Computed values

With r²SCAN+rVV10, we obtain for CaTlSCl [R3m] an E_f of -1.9 eV atom⁻¹. With optB86b-vdW, we obtain for TiGaSi [Cmcm] a V/N of 15 Å³/atom. In the lab, unstrained CdS (F-43m) shows a volume of 24.81 Å³/atom (diffraction). With PBEsol, we obtain for NaCl-type cadmium monosulfide (+1% strain applied along the [110] axis) a V/N of 20 Å³/atom. Calculations on trigonal FrRbAg₂Te₂ [#164] (at 4.5 GPa) with HSE06 yield a lowest optical-branch frequency at the BZ center (negative for an imaginary mode) of 48.84 cm^-1. With PBEsol, we obtain for tetragonal In₂Al₃P₅ [#119] (at 3 GPa) a lowest optical-branch frequency at the BZ center (negative for an imaginary mode) of 53.36 cm^-1. Calculations on tetragonal SrTiSb [#139] with OFR2 yield a V/N of 27 Å³/atom. Calculations on MgSnTe2 [P3m1] with r2SCAN yield a V/N of 34 Å³/atom. Calculations on orthorhombic Ta₆TiVCo₄ [#38] with r2SCAN yield an average DOS within approximately ±0.4 eV of the Fermi level of 0.963 states/eV per atom, a highest zone-center phonon frequency of the computed cell of 324.6 cm^-1 and a ΔE_mix vs. Fmm2 Ta₃TiCo₂ and Fmm2 Ta₃VCo₂ of 0.523 meV/atom.